Cu2CdGeTe4 (I-42m), +1% uniaxial strain along [001] by B1WC -> calculated smallest valence-to-conduction band gap at the same k-point 0.645 eV
MgBe3Po4 (P-43m) by GGA-PBEsol -> average electron effective mass 0.09 mₑ
Ta6W5Co (Immm) by HSE -> DOS near EF (about ±0.4 eV) 0.469 states/eV per atom
stannite CuMn2InSe4 by HSE -> average electron effective mass 0.20 mₑ
ZnTiGa2 (P4/mmm) by optB88-vdW -> DOS near EF (about ±0.2 eV) 0.298 states/eV per atom, Fermi-surface average of vF 6.583 10⁵ m/s
C12H12S4 (P21/c), at 2 GPa by HSE06+D3(BJ) -> calculated smallest valence-to-conduction band gap at the same k-point 2.138 eV, orientationally averaged effective hole mass (harmonic average) 0.703 mₑ
36H-SiC (P3m1), -0.5% biaxial strain in the (0001) plane by PET-OMAD-S+D3(BJ) (machine-learned potential) -> volume 10.1 A^3/atom [measured: unstrained SiC (P3m1): volume = 10.33 Å³/atom (diffraction)]
LuMn6Se8 (Fm-3m), +2% uniaxial strain along [111], other dimensions held by GGA-PBEsol (remark: not the ground state) -> avg. NN distance rNN 2.524 angstrom, smallest first-neighbour distance of selenium 2.488 angstrom, largest Se–ligand distance in the first coordination shell 2.509 angstrom
SnVMoS6 (P3m1), at 2 GPa by r2SCAN+rVV10 -> net spin moment 0.12 μB per atom
D03-ordered Fe3Al, +0.75% uniaxial strain along [110] by GGA-PBEsol -> volume 11.4 A^3/atom
C49 ZrSi2 by vdW-DF-cx -> DOS near EF (about ±0.2 eV) 0.253 states/eV per atom
B8 MgTe, +4.5% biaxial strain in the (0001) plane, other dimensions held by HSE -> calculated smallest valence-to-conduction band gap at the same k-point 1.771 eV, orientationally averaged effective hole mass (harmonic average) 0.277 mₑ, total energy per atom referenced to zero strain 37.16 meV atom⁻¹, mean biaxial stress (tension positive) 4.603 GPa [measured: unstrained MgTe (F-43m): band gap = 3.5 eV (quoted in the Experimental column of Table 1)]
TaW2S2Se4 (P3m1) by r2SCAN+rVV10 -> crystal density 8.432 g/cm3, avg. NN distance rNN 2.506 angstrom, a 3.357 angstrom, c-axis length 18.74 angstrom, avg. NN distance at the W site (6 neighbors) 2.521 angstrom
Mn5In2Al (I4/mmm) by GGA-PBEsol -> net spin moment 1.24 μB per atom
HfMnPt2 (P4/mmm) by PBEsol+SOC -> net spin moment 0.73 μB per atom
MnNi6In (P4/mmm) by MS2 (remark: doubtful) -> volume 11.7 A^3/atom
SrZrN2 (I-42d), at 4.5 GPa by GGA-PBEsol -> average electron effective mass 0.66 mₑ
AuF2 (Cmce) by r2SCAN+D3(BJ)+SOC (remark: doubtful: a missing or small moment may come from starting with too little spin, or none) -> DOS near EF (about ±0.2 eV) 0.356 states/eV per atom
Sr2Ni3 (P-3m1) by GGA-PBEsol -> frequency of the lowest Γ-point optical mode (negative values denote imaginary frequencies) 49.78 cm⁻¹
CuAl3P2Se2 (P-4m2) by vdW-DF-cx -> arithmetic mean of the Voigt and Reuss shear moduli 33.22 GPa, modulus of elasticity (Hill average) 86.96 GPa, stiffness matrix element C11 131.1 GPa, stiffness matrix element C12 37.52 GPa, stiffness matrix element C13 60.45 GPa
C3H3BrO2 (Cmc21), at 3 GPa by rVV10 -> volume 10.3 A^3/atom [measured: C3H3BrO2 (Cmc21) at ambient pressure: volume = 12.01 Å³/atom (100 K, diffraction)]
LiVRhTl (F-43m) by GGA-PBEsol -> formation energy -0.06 eV atom⁻¹
Sr3RuFe2O9 (P4/mmm) by PBEsol+SOC -> net spin moment 0.50 μB per atom
Ce2STeH2 (P-3m1) by SevenNet-l3i5 (machine-learned potential) (remark: without LO-TO splitting) -> highest Γ-point phonon frequency 933 cm⁻¹